We ran optB86b-vdW on TiVCo2Si2 [Pmn21, No. 31] and found that its electronic density of states near the Fermi level (within about 0.4 eV) is 0.818 states/eV per atom.
When a sheet of BiSbTeSe2 is calculated with PBEsol, the ΔE_mix vs. isostructural 2D BiSbTe3 and 2D BiSbSe3 is 15.42 meV atom⁻¹.
When SnSi5Ge5C [Pm, No. 6] is calculated with PBEsol, the lattice parameter a is 6.659 Å, the lattice parameter b is 3.821 Å and the c-axis lattice parameter is 9.525 Å.
We ran PBEsol on Te substituting for As (site 1 of 3) in Ga4PAs3 [R3m] (16.7% Te) and found that its calculated largest spacing between adjacent energy levels near the Fermi level is 0.233 eV and its calculated highest occupied to lowest unoccupied eigenvalue gap is 0.000 eV. Experiment gives Ga4PAs3 (alloy, F-43m) a band gap of 1.72 eV (film, photoluminescence).
We ran PBE on Ta substituting for Mo (next to 2 Mo, 2 S, 3 Se and 1 Te) in a sheet of Mo2Se2TeS (1 in 12) (remark: doubtful) and found that its electron work function is 5.11 eV.
When In4AsP2N [P-42m, No. 111] is calculated with LDA, the formation energy per atom is -0.10 eV atom⁻¹.
When a neutral O vacancy (next to 1 Mg and 3 Zn) in MgZnO2 [P3m1] (32-atom cell) is calculated with HSE06, the calculated largest spacing between adjacent energy levels near the Fermi level is 2.643 eV and the calculated highest occupied to lowest unoccupied eigenvalue gap is 2.643 eV. Measurements on MgZnO2 (alloy, P63mc) find a band gap of 4.5 eV (film).
When MgPt2In3 [R3m, No. 160] is calculated with PBEsol, the electronic density of states near the Fermi level (within about 0.4 eV) is 0.380 states/eV per atom.
We ran PBEsol on a (010) slab of In2GaAl3P3As3 [Cm, No. 8] (12.1 Å film) and found that its E_vac − E_CBM is 4.20 eV.
We ran PBEsol on Hf substituting for Zr in ZrTiSi4 [F222] (25% Hf) and found that its electronic density of states near the Fermi level (within about 0.4 eV) is 0.348 states/eV per atom.
When Al4B4N4AsP3 [P-6m2, No. 187] is calculated with LDA, the E_mix (ref. AlBNAs and AlBNP, both P-6m2) is -3.406 meV atom⁻¹.
When GaAl2BAs4 [Pm] is calculated with r²SCAN, the lattice parameter a is 6.350 Å, the lattice parameter b is 3.825 Å and the c-axis lattice parameter is 6.726 Å.
When VSn2S6 [C2/m, No. 12] is calculated with PBE+D3(BJ), the electronic density of states near the Fermi level (within about 0.2 eV) is 0.400 states/eV per atom, the spin polarisation in the vicinity of the Fermi level is 82.33 % and the largest single-site spin moment (m_max) is 1.045 μB.
When a (110) slab of Sc2BC2 [I4/mmm, No. 139] (9.4 Å film) is calculated with PBE, the specific surface energy is 1.16 J/m2.
We ran LDA on As substituting for P (next to 6 Os and 3 Zr) in ZrOsP [P31m] (1 in 9) (remark: doubtful: it includes the strain energy of another functional's geometry) and found that its energy of substitution is 1.34 eV.
When Ge3CSi12 [Pm, No. 6] is calculated with GFN1-xTB (tight binding), the mean atomic volume is 20.9 Å³/atom.